PBEsol gives CdZnSSe (P3m1) a bulk modulus of 60 GPa.

PBEsol gives zincblende Sn0.5Ge0.5 ((001) in-plane biaxial strain of -0.8%) a bulk modulus of 55 GPa.

PBEsol gives ScPbS2 (P4/mmm) a bulk modulus of 75 GPa.

PBEsol predicts that calcite-type scandium borate (R-3c) has a bulk modulus of 172 GPa. Measurements on it find a bulk modulus of 166 GPa (synchrotron powder XRD in a diamond anvil cell at room temperature).

PBEsol predicts that 3R-CaSi2 (R-3m) has a bulk modulus of 65 GPa.

PBEsol predicts that antiperovskite Sr3NBi has a bulk modulus of 48 GPa.

PET-OMAD-S (machine-learned potential) predicts that CaMg2C3N6 (C2/m) has a bulk modulus of 88 GPa.

PBEsol predicts that wurtzite ZnS (P63mc) (at 16 GPa) has a bulk modulus of 145 GPa. Experimentally, ZnS (P63mc) at ambient pressure has a bulk modulus of 76 GPa (single crystal).